r2SCAN meta-GGA gives orthorhombic potassium niobate in Amm2, orthorhombic an E<sub>f</sub> of -2.83 eV/atom. In the lab, it shows a formation enthalpy of -1336 kJ/mol (orthorhombic perovskite, powder, 298 K, oxide melt solution calorimetry with thermochemical cycle).
r2SCAN meta-GGA gives cubic S1 Ta1 Te1 in F-43m, cubic (remark: doubtful) a density of states within about 0.4 eV of the Fermi energy of 0.637 states/eV per atom.
r2SCAN meta-GGA gives tetragonal As2 Cr2 Sr1 in I4/mmm, tetragonal (uniaxially strained by +1.2% along [001]) (remark: doubtful: it relaxed to a cell whose proportions differ from the given one's by over 8%) a magnetic moment of 0.00 μB per atom.
DFT (PBEsol) predicts that rhombohedral silver bismuth selenide (uniaxially strained by +1.2% along [11-20]) has a lattice constant a of 4.136 Å, a c lattice constant of 19.16 Å, a volumetric mass density of 8.271 g/cc, an avg. NN distance r<sub>NN</sub> of 2.835 Å, a shortest Se nearest-neighbour distance of 2.797 Å and a maximum first-shell Se–neighbour separation r<sub>max</sub> of 2.955 Å. Experiment gives unstrained AgBiSe2 (R-3m) a = 4.165, c = 19.793 Å (diffraction). Experiment gives unstrained AgBiSe2 (room-temperature phase, hexagonal, P-3m1) a density of 7.94 g/cm³ (298 K, X-ray).
DFT (PBEsol) predicts that tetragonal Al4 Cu1 Rh1 in I422, tetragonal (uniaxially strained by +3.6% along [001]) has a uniaxial tensile stress (negative in compression) of 4.750 GPa.
DFT (PBEsol) gives CoPtNi2 in Pmmm a density of states within about 0.2 eV of the Fermi energy of 1.234 states/eV per atom, an average v<sub>F</sub> of 2.575 10⁵ m/s, a spin polarization near the Fermi level of -65.72 %, a max. atomic spin moment m<sub>s</sub> of 1.789 Bohr magnetons, a polarization-averaged intraband plasma energy of 5.858 eV and a (ρλ)_avg over directions of 6.490 10⁻¹⁶ Ω m².
DFT (PBE) gives Nb2WCN2 in Ima2 an E<sub>f</sub> of -0.76 eV/atom.
SevenNet-l3i5+D3(BJ) (machine-learned potential) predicts that ZrPtP2F2 in Pm (remark: doubtful: it relaxed to a cell whose proportions differ from the given one's by over 8%) has an E<sub>f</sub> of -1.52 eV/atom.
PET-OMAD-S (machine-learned potential) gives orthorhombic Al2 Ge1 Si1 Y2 in Amm2, orthorhombic a V/N of 19.5 Å3/atom.
DFT (PBEsol) predicts that rhombohedral Ge1 Si7 in R3m, rhombohedral (under biaxial strain of +1.6% in the (0001) plane, other dimensions fixed) has a computed E<sub>g</sub> (direct) of 0.928 eV.
r2SCAN meta-GGA gives ThPt2Si2 in P4/nmm (-1% biaxial strain in the (001) plane) (remark: without LO-TO splitting) a maximum zone-center phonon frequency (no LO-TO splitting) of 372 cm^-1.
DFT (PBE) predicts that trigonal Cu1 Mg1 O6 Zn4 in P3m1, trigonal (at 4 gigapascals) has a V/N of 11.9 Å3/atom.